Computed values

According to DFT (PBE), TiNbO4 in P-4m2, No. 115 (pressurized to 8 GPa) has an atomic volume of 10.0 Å³ per atom.
As measured, unstrained Ba2LaNbO6 (C2/m) has a volume of 15.61 Å³/atom (300 K, diffraction). At the PET-OMAD-S (machine-learned potential) level, Ba2LaNbO6 in C2/m, No. 12 (uniaxial strain ∥ [001]: +1.5%) shows an atomic volume of 16.2 Å³ per atom.
According to DFT (PBE), NbTa2O6 in P-3m1, No. 164 (+2.4% equibiaxial strain in (0001)) has an atomic volume of 10.5 Å³ per atom.
At the MACE-MPA-0 (machine-learned potential) level, SrInAlO4 in R3m shows an atomic volume of 13.9 Å³ per atom.
According to MEAM (force field), MnFe2CoNi8 in P4/mmm, No. 123 (uniaxial strain ∥ [001]: -3%) has an atomic volume of 11.1 Å³ per atom.
Experiment gives PbTiO3 (P4mm) a volume of 12.66 Å³/atom (90 K, diffraction). At the PET-OMat-S (machine-learned potential) level, PbTiO3 in Amm2, No. 38 shows an atomic volume of 13.1 Å³ per atom.
At the DFT (LDA) level, RuNi in P2/m, No. 10 shows an atomic volume of 11.7 Å³ per atom.
According to PET-OMat-S (machine-learned potential), HfWO4 in Pc (+1% uniaxial strain along [001]) has an atomic volume of 11.7 Å³ per atom.
At the DFT (PBE) level, Ir2ZnGa2 in I4/mmm, No. 139 shows an atomic volume of 16.0 Å³ per atom.
At the r2SCAN+rVV10 level, Pb3SeO6 in Cmcm, No. 63 (pressurized to 6 GPa) shows an atomic volume of 16.4 Å³ per atom.
According to DFT (PBEsol), ScNi3 in Pm-3m, No. 221 has an atomic volume of 12.2 Å³ per atom.
According to DFT (r2SCAN), ZrTi4Nb3N8 in R3m (+2% uniaxial strain along [0001]) has an atomic volume of 10.3 Å³ per atom.